Task: estimate the DFT-r2SCAN result for ordered AlP0.25As0.75 in Pm.
Answer: volume 22.2 Å³/atom

Q: What does DFT-r2SCAN give for Si7C in Pmm2 (-2.4% uniaxial strain along [100])?
A: The volume is 17.0 Å³/atom.

Q: What does rev-vdW-DF2 give for Y2IrSi in Amm2?
A: The volume is 21.7 Å³/atom.

Task: estimate the DFT-PBEsol result for Ca2ZrTiN4 in P4mm.
Answer: volume 14.4 Å³/atom

Q: What does DFT-r2SCAN give for AlInLaY in F-43m?
A: The volume is 27.2 Å³/atom.

Q: What does DFT-PBEsol give for Hg2MgPb2S5 in Imm2?
A: The volume is 28.1 Å³/atom.

Task: estimate the PET-OMat-S (machine-learned potential) result for Fe3MoSi2 in P4/mmm.
Answer: volume 11.3 Å³/atom

Task: estimate the DFT-HSE06 result for AuBa2Mg in P4/mmm.
Answer: volume 37.0 Å³/atom

Task: estimate the DFT-PBEsol result for ordered Ga0.2Al0.8P0.8Sb0.2 in R3m.
Answer: volume 21.9 Å³/atom

Q: What does HISS give for HfPd6Zn in P4/mmm ((001) biaxial strain, ε = +0.75%)?
A: The volume is 15.3 Å³/atom.

Task: estimate the MACE-MPA-0+D3(BJ) (machine-learned potential) result for In2Si2O7 in P21/c.
Answer: volume 12.1 Å³/atom
When In2Si2O7 (C2/m) is measured, the volume is 11.89 Å³/atom (300 K, diffraction).

Q: What does PET-OMat-S (machine-learned potential) give for Ge2Ir in Pnnm?
A: The volume is 17.6 Å³/atom.